Computed values

Q: What does r2SCAN meta-GGA give for Rb$_4$HfSe$_4$ (space group I$\bar{4}$2m)?
A: The formation energy from the elements is -1.43 eV/atom.

Task: estimate the r2SCAN+rVV10 result for Ag2Sn3SiAs6 (space group P1) (remark: doubtful: it includes the strain energy of another functional's geometry).
Answer: formation energy from the elements -0.02 eV/atom

Q: What does r2SCAN meta-GGA give for Ag$_2$GeSTe$_2$ (space group Cmc2$_1$) (under uniaxial strain of -0.8% in the [100] direction)?
A: The calculated electronic band gap is 0.16 eV.

In experiments on LiTaO3 (trigonal, R3c), the bulk modulus is 126.36 GPa (298 K, Hill average of measured adiabatic single-crystal elastic constants).
Q: What does r2SCAN meta-GGA give for LiTaO3 (space group R-3c)?
A: The bulk modulus K is 165 GPa.

Q: What does DFT (PBEsol) give for AgZnAsO4 (space group I-4)?
A: The formation energy from the elements is -1.03 eV/atom.

Q: What does HSE06+D3(BJ) give for TaW$_2$S$_2$Se$_4$ (space group P3m1) (under an applied pressure of 4 GPa)?
A: The DOS within ~0.2 eV of E$_F$ is 0.222 states/eV per atom.

Q: What does r2SCAN+D3(BJ) give for C$_{26}$H$_{16}$O$_2$ (space group P2$_1$/c) (under an applied pressure of 0.5 GPa)?
A: The calculated E$_g$^dir is 1.912 eV.

When C13H16Ru (P212121) is measured, a = 7.83, b = 11.043, c = 12.354 Å (150 K, diffraction, on the paper's own axes).
Task: estimate the HSE06+D3 result for C$_{13}$H$_{16}$Ru (space group P2$_1$2$_1$2$_1$) (under an applied pressure of 8 GPa).
Answer: lattice parameter a 7.114 Å, unit cell dimension b 9.985 Å, unit-cell edge length c 11.19 Å, ρ 2.285 g/cm³, average nearest-neighbor distance 1.125 Å and distance from carbon to the closest atom in its first coordination shell 1.069 Å

Q: What does SevenNet-l3i5+D3(BJ) (machine-learned potential) give for Sc$_2$PbZrO$_6$ (space group R3)?
A: The average volume per atom is 13.2 Å³ per atom.

Task: estimate the r2SCAN+rVV10 result for Nb$_2$SnSe$_6$ (space group C2/m).
Answer: formation energy from the elements -0.76 eV/atom

Task: estimate the HSE06 hybrid DFT result for Au$_5$Zn$_3$ (space group P4/mmm) (biaxial ε$_∥$ = +0.5%, (001) plane).
Answer: calculated electronic band gap 0.00 eV

Task: estimate the PET-OMat-S (machine-learned potential) result for YPdAl$_5$ (space group P4/mmm).
Answer: formation energy from the elements -0.52 eV/atom

Q: What does r2SCAN+rVV10 give for Ti$_2$CoNiSi$_4$ (space group Pm)?
A: The average volume per atom is 12.6 Å³ per atom.

Q: What does MACE-MPA-0 (machine-learned potential) give for Cu$_2$Ir (space group Cmcm)?
A: The formation energy from the elements is 0.17 eV/atom.

Q: What does HSE06 hybrid DFT give for magnesium orthotitanate (Mg$_2$TiO$_4$) (space group Imma) (under an applied pressure of 8 GPa)?
A: The average volume per atom is 10.2 Å³ per atom.

Q: What does MACE-MPA-0 (machine-learned potential) give for Fe$_5$Cd (space group Cmmm)?
A: The average volume per atom is 13.3 Å³ per atom.

Task: estimate the DFT (PBEsol) result for Cs$_2$PbHgCl$_6$ (space group Fm$\bar{3}$m) (ε = -3.6% along [111], all other strain components zero).
Answer: hole effective mass m$_h$* harmonically averaged over directions 0.424 m_0, total energy per atom referenced to zero strain 6.232 meV/atom and axial stress under uniaxial loading (tensile positive) -1.536 GPa

Task: estimate the rev-vdW-DF2 result for ordered Ga$_{0.5}$Al$_{0.5}$N (space group P$\bar{3}$m1).
Answer: average volume per atom 10.7 Å³ per atom

Task: estimate the PBEsol+DMFT result for NiPd4In (space group Cmmm) (at 3 GPa).
Answer: calculated electronic band gap 0.00 eV

Q: What does MS-PBEl give for Ba2Cd2As2O (space group I4/mmm) (remark: doubtful: it includes the strain energy of another functional's geometry)?
A: The formation energy from the elements is -0.95 eV/atom.

Task: estimate the HSE06 hybrid DFT result for Ti$_2$ZrMoSe$_8$ (space group C2/m) (biaxial ε$_∥$ = +3%, (100) plane).
Answer: magnetic moment per atom 0.17 μB per atom

Task: estimate the PBEsol+D3 result for MgHgGe$_2$P$_4$ (space group I$\bar{4}$).
Answer: average volume per atom 21.6 Å³ per atom

Task: estimate the HSE06 hybrid DFT result for In3AsSb2 (space group Cm).
Answer: calculated electronic band gap 0.00 eV

Task: estimate the PET-OMat-S (machine-learned potential) result for PtAs (space group P6$_3$/mmc).
Answer: formation energy from the elements -0.24 eV/atom

Q: What does r2SCAN meta-GGA give for Cs$_4$CdZnPb$_2$ (space group C2/m)?
A: The calculated electronic band gap is 0.61 eV.

Q: What does PET-OMat-S (machine-learned potential) give for UAgSb$_2$ (space group P4/nmm) (remark: without LO-TO splitting)?
A: The highest-frequency Γ mode without LO–TO splitting is 151 cm^-1.

Q: What does DFT (PBEsol) give for CsLuTe$_2$ (space group P6$_3$/mmc) (remark: without LO-TO splitting)?
A: The highest-frequency Γ mode without LO–TO splitting is 154 cm^-1.

Task: estimate the DFT (PBEsol) result for BaMg$_5$Cd$_2$ (space group Immm).
Answer: formation energy from the elements -0.15 eV/atom

Task: estimate the HSE06 hybrid DFT result for Ag2BiGaS4 (space group I-42m) (on the lattice of Ag2InGaS4).
Answer: calculated electronic band gap 1.25 eV

Task: estimate the MVS result for Au2HgSiS3Se (space group Cm) (remark: doubtful).
Answer: effective mass of electrons 0.43 m_0

Task: estimate the r2SCAN+rVV10 result for C5H8Te3 (space group C2/c).
Answer: effective mass of electrons 0.88 m_0

Task: estimate the r2SCAN meta-GGA result for HfTa$_2$Ge$_2$ (space group P4/mbm) (under uniaxial strain of -1% in the [110] direction).
Answer: average volume per atom 17.0 Å³ per atom